According to PET-MAD-S 1.6 (machine-learned potential), B2 MgAg (Pm-3m) (+4.5% biaxial strain in the (001) plane) has an E$_{strained}$ − E$_{unstrained}$ of 13.82 meV per atom and a direction-averaged in-plane stress σ$_{ip}$ (positive for tension) of 2.947 GPa. According to r²SCAN, body-centered cubic metallic lithium has a volume of 21.1 Å³/atom. Experimentally, it has a volume of 21.63 Å³/atom (293 K, diffraction).